{"formula": "cubic CsSnCl3", "sg": "Pm-3m", "xc": "optB88-vdW", "formation enthalpy [eV per atom]": -1.67}
{"formula": "trigonal In3PAsSb", "sg": "P3m1", "xc": "MACE-MPA-0 (machine-learned potential)", "bulk modulus K [GPa]": 50}
{"formula": "monoclinic ordered In0.5Sc0.5N", "sg": "Cm", "case": "neutral nitrogen interstitial, 36-atom supercell", "xc": "GGA-PBEsol", "total magnetization of the cell [μ_B]": 1, "maximum local spin moment [μ_B]": 0.166}
{"formula": "orthorhombic zinc monoarsenide", "case": "gallium substitutional on zinc, Ga doping level: 6.25%", "xc": "GGA-PBE", "cell length a [Å]": 5.767, "b-axis lattice constant [Å]": 7.348, "c [Å]": 7.677, "average nearest-neighbor distance at the 5-coordinate dopant site [Å]": 2.646, "per-atom volume change ΔV/V0 [%]": 0.942}
{"formula": "rhombohedral MnCoS2", "sg": "R-3m", "case": "(11-20)-oriented surface, slab thickness = 5.3 Å", "xc": "GGA-PBE", "surface formation energy [J/m^2]": 0.57}
{"formula": "trigonal ordered Cd0.25Zn0.75O", "sg": "P3m1", "case": "(11-20)-oriented surface, slab thickness = 6.6 Å", "xc": "GGA-PBEsol", "average nearest-neighbor distance ⟨dNN⟩ [Å]": 1.928, "slab thickness d between the centres of the outermost atoms [Å]": 5.511, "minimum nearest-neighbour distance [Å]": 1.853}
{"formula": "Ni2Al5", "sg": "C2/m", "xc": "EAM (force field)", "remark": "doubtful: it relaxed to a cell whose proportions differ from the given one's by over 8%", "bulk modulus K [GPa]": 125}
{"formula": "Na2ThF6", "sg": "P-62m", "case": "neutral Th-on-Na antisite, 27-atom cell", "xc": "r²SCAN", "total magnetization of the cell [μ_B]": 3}
{"formula": "rhombohedral Sb2SeTe2", "sg": "R3m", "case": "two-dimensional structure, 1 monolayer", "xc": "rev-vdW-DF2", "electron band mass [m_0]": 0.10}
{"formula": "orthorhombic ordered ZnSe0.25Te0.75", "sg": "Amm2", "case": "gallium substitutional on zinc (next to 1 Se and 3 Te), Ga doping level: 25%", "xc": "PBE+D3(BJ)", "calculated electronic gap between occupied and empty levels [eV]": 0.000}
{"formula": "monoclinic In5GaAs6", "sg": "Cm", "case": "(010)-oriented surface, slab thickness = 19.4 Å", "xc": "r²SCAN", "IP [eV]": 5.05}
{"formula": "ZnO", "case": "(100) film, about 11 Å thick, with Mg for the outermost Zn", "xc": "HSEsol", "E_vac − E_CBM [eV]": 3.41}
{"formula": "orthorhombic W2MoSi6", "sg": "Fmmm", "case": "neutral silicon monovacancy (next to 3 Mo, 5 Si and 2 W), 27-atom supercell", "xc": "r²SCAN", "density of electronic states g(E) within roughly 0.4 eV on either side of the Fermi level [states/eV per atom]": 0.332}
{"formula": "monoclinic TaW6", "sg": "C2/m", "case": "(001)-oriented surface, slab thickness = 14.0 Å", "xc": "GGA-PBEsol", "work function φ [eV]": 4.15}
{"formula": "trigonal ordered In0.5Ga0.5As", "sg": "P3m1", "xc": "GGA-PBE", "cell length a [Å]": 4.208, "c [Å]": 6.951, "ρ_calc [g cm⁻³]": 5.209, "average nearest-neighbor distance ⟨dNN⟩ [Å]": 2.541, "mean bond length at the In site for 4-fold coordination [Å]": 2.639}
{"formula": "trigonal ordered Al2.5Ga0.5N2P", "sg": "P31m", "xc": "PET-OMat-S (machine-learned potential)", "elastic stiffness c44 [GPa]": 67.16, "highest Gamma-point phonon wavenumber of the calculated cell [cm^-1]": 718.1, "νH": 0.255, "theoretical Vickers hardness (Hv, empirical model) [GPa]": 11.51, "speed of sound (longitudinal, polycrystalline) [km/s]": 8.447, "transverse acoustic velocity vT in polycrystalline form [km/s]": 4.843}
{"formula": "monoclinic aluminum tantalate", "sg": "C2/m", "case": "(100)-oriented surface, slab thickness = 5.8 Å", "xc": "MACE-MPA-0+D3(BJ) (machine-learned potential)", "surface formation energy [J/m^2]": 0.86}
{"formula": "tetragonal ordered Ge2.5Si0.5N4", "sg": "I-4", "case": "bismuth substitutional on germanium (site 2 of 2), substitution level 1/10", "xc": "r²SCAN", "total magnetization of the cell [μ_B]": 0.926, "maximum local spin moment [μ_B]": 0.141}
{"formula": "hexagonal manganese selenide", "sg": "P63/mmc", "case": "(10-10)-oriented surface, slab thickness = 6.5 Å", "xc": "GGA-PBEsol", "remark": "not the ground state", "surface formation energy [J/m^2]": 0.58}
{"formula": "zinc-blende InP", "sg": "F-43m", "xc": "DFT-LDA", "arithmetic mean of the Voigt and Reuss shear moduli [GPa]": 33.72, "E_VRH [GPa]": 87.36, "elastic stiffness c11 [GPa]": 99.97, "elastic stiffness c12 [GPa]": 56.61, "elastic stiffness c44 [GPa]": 45.35, "νH": 0.295, "lab value": "shear modulus 36.5 GPa (zincblende, isotropic polycrystal average), Young's modulus 89 GPa, C11 101 GPa, C12 56.1 GPa, C44 46 GPa (single crystal, 298 K), Poisson's ratio 0.36"}
{"formula": "tetragonal ordered MgSn0.5Si0.5N2", "sg": "I-4", "xc": "DFT-LDA", "calculated minimum vertical band gap [eV]": 2.674}
{"formula": "TaNb4N5", "sg": "I4/m", "xc": "GGA-PBEsol", "lowest zone-centre optic mode frequency (negative when imaginary) [cm^-1]": -63.66}
{"formula": "monoclinic ZrSi2N4", "sg": "Cc", "xc": "GGA-PBE", "mean bond length at the Zr site for 4-fold coordination [Å]": 2.116}
{"formula": "Si3C2Ge", "sg": "Imm2", "case": "N substituting for C, 10% N", "xc": "PBE+D3(BJ)", "density of electronic states g(E) within roughly 0.4 eV on either side of the Fermi level [states/eV per atom]": 0.095}